Task: estimate the LDA result for zircon-type ytterbium orthovanadate.
Answer: Yb spin moment 0.83 μ_B

Task: estimate the PBE result for monoclinic potassium ytterbium tungstate.
Answer: Yb spin moment 0.83 μ_B

Experimentally, Yb2Ti2O7 (Fd-3m) has an ordered moment of 0.95 μB (for Yb, at 0.06 K, by neutron diffraction, on a powder).
Task: estimate the r2SCAN result for pyrochlore ytterbium titanate.
Answer: Yb spin moment 0.89 μ_B